Computed values

Formula, Symmetry, Method, Average volume per atom [Å³/atom], measured
MgTaZn2, P4/mmm, r2SCAN meta-GGA, 16, -
AcO2SY, "P4mm, no. 99", r2SCAN meta-GGA, 22, -
Sc3ZrSn2, P-4m2, r2SCAN meta-GGA, 24, -
PPdTe, "Pbcn, no. 60", r2SCAN+rVV10, 22, -
Al2InIr3, "P4/mmm, no. 123", r2SCAN meta-GGA, 15, -
NaCl-type SbTm, -, r2SCAN+rVV10, 28, volume = 29.65 Å³/atom (diffraction)
CrB-type BV, "Cmcm, no. 63", r2SCAN meta-GGA, 9, "volume = 9.16 Å³/atom (295 K, diffraction)"
Mg3Rh2Si, "Fd-3m, no. 227", r2SCAN meta-GGA, 16, -
Au2Ga4Sr3, "C2/m, no. 12", r2SCAN meta-GGA, 25, -
InLa2RhZn, "P21/m, no. 11", r2SCAN meta-GGA, 26, -
K2Dy4Cu4Se9, C2/m, r2SCAN meta-GGA, 24, -
Nb2RhTi2, "I4/mmm, no. 139", r2SCAN meta-GGA, 16, -
YAg4Si2, Cmmm, r2SCAN meta-GGA, 18, -
AcAgMo2O8, "P-3m1, no. 164", r2SCAN meta-GGA, 19, -
Br8Hg2RbTl, "P-1, no. 2", r2SCAN+rVV10, 34, -
Zr4PS5, C2/m, r2SCAN meta-GGA, 21, -
MnSi2Y, "Cmcm, no. 63", r2SCAN meta-GGA, 17, -
CuScSnS3, Cmcm, r2SCAN meta-GGA, 19, -
B24LaY3, "P4/mmm, no. 123", r2SCAN meta-GGA, 10, -
NbRuTi2, "P4/mmm, no. 123", r2SCAN meta-GGA, 16, -
BiInSn2Te5, Cmc21, r2SCAN+rVV10, 34, -
F8K2Ni3, "C2/m, no. 12", r2SCAN+U, 15, -
Ge2La3NiSn3, "P-62m, no. 189", r2SCAN meta-GGA, 25, -
Cs3F7Ge, "P4/mbm, no. 127", r2SCAN meta-GGA, 20, volume = 20.06 Å³/atom (diffraction)